DFT results

Calculations on wurtzite GaAs in P63mc with GFN1-xTB (tight binding) yield a volume of 24 Å³ per atom. In experiments on GaAs (F-43m), the volume is 22.59 Å³/atom (diffraction).

Calculations on GdPd2In in Fm-3m (+2% biaxial strain in the (001) plane, other dimensions held) with hybrid DFT (HSE06) yield a net magnetic moment μ of 1.8 Bohr magnetons per atom.

With DFT (r2SCAN), we obtain for In2AlPSb2 in I-4m2, tetragonal (on the lattice of In2AlAsSb2) an average nearest-neighbor distance of 2.669 Å and an average distance from the P site to its 4 nearest neighbors of 2.638 Å.

With SG4, we obtain for NbV2C2 in R-3m, rhombohedral a N(E) within ~0.2 eV of E_F of 0.523 states/eV per atom.